Volume, by material and method

Li3Ni2SbO6 (C2/m)
- calculated, DFT (PBE): 9.65 Å³/atom
- calculated, DFT (PBEsol): 9.256 Å³/atom
- calculated, HSE06 hybrid DFT: 9.33 Å³/atom
- experiment: 9.40 Å³/atom (298 K, diffraction)

TbAuIn (P-62m)
- calculated, r2SCAN meta-GGA: 22.81 Å³/atom
- calculated, DFT (PBE): 23.36 Å³/atom
- experiment: 22.49 Å³/atom (diffraction)

RbLiSO4 (P21/c)
- calculated, r2SCAN meta-GGA: 15.01 Å³/atom
- experiment: 15.01 Å³/atom (diffraction)

C9H6Br3N (P-1)
- calculated, r2SCAN+rVV10: 12.7 Å³/atom
- experiment: 13.09 Å³/atom (120 K, diffraction)

sanguite (KCuCl3)
- calculated, r2SCAN+U+rVV10: 24.28 Å³/atom
- calculated, r2SCAN meta-GGA: 24.25 Å³/atom
- calculated, r2SCAN+U: 24.15 Å³/atom
- experiment: 24.06 Å³/atom (diffraction)

C8H4MnO4 (P2/c)
- calculated, r2SCAN+rVV10: 10.16 Å³/atom
- experiment: 10.66 Å³/atom (296 K, diffraction)

AgCrS2 (R3m)
- calculated, DFT (PBE): 18.44 Å³/atom
- calculated, DFT (PBEsol): 17.42 Å³/atom
- calculated, r2SCAN meta-GGA: 18.32 Å³/atom
- experiment: 17.93 Å³/atom (4 K, diffraction)
- experiment: 18.11 Å³/atom (diffraction)

LiGeSe2 (P-1)
- calculated, r2SCAN meta-GGA: 23.79 Å³/atom
- experiment: 23.17 Å³/atom (296 K, diffraction)

Li2Yb5O4(BO3)3 (P21/m)
- calculated, r2SCAN meta-GGA: 11.61 Å³/atom
- experiment: 11.65 Å³/atom (diffraction)

K6U2Mo4O21 (P-1)
- calculated, r2SCAN meta-GGA: 18.28 Å³/atom
- calculated, r2SCAN+rVV10: 17.62 Å³/atom
- experiment: 18.02 Å³/atom (diffraction)

LaMgGa (P-62m)
- calculated, DFT (PBE): 25.73 Å³/atom
- calculated, r2SCAN meta-GGA: 25.61 Å³/atom
- calculated, DFT (PBEsol): 24.67 Å³/atom
- experiment: 25.56 Å³/atom (diffraction)

NaB3O3(OH)4 (C2/c)
- calculated, r2SCAN meta-GGA: 9.13 Å³/atom
- experiment: 9.30 Å³/atom (diffraction)

KV2O4(IO3)3 (Ima2)
- calculated, DFT-LDA: 13.61 Å³/atom
- calculated, DFT (PBE): 16.04 Å³/atom
- calculated, HSE06 hybrid DFT: 15.54 Å³/atom
- experiment: 15.30 Å³/atom (293 K, diffraction)

CsTiP2O7 (P21/c)
- calculated, r2SCAN+U: 14.74 Å³/atom
- experiment: 14.48 Å³/atom (153 K, diffraction)

Gd4GeI6 (C2/c)
- calculated, r2SCAN+rVV10: 35.7 Å³/atom
- experiment: 35.63 Å³/atom (293 K, diffraction)

LiMg4V3O12 (I-42d)
- calculated, HSE06 hybrid DFT: 11.08 Å³/atom
- calculated, r2SCAN meta-GGA: 11.08 Å³/atom
- experiment: 11.17 Å³/atom (diffraction)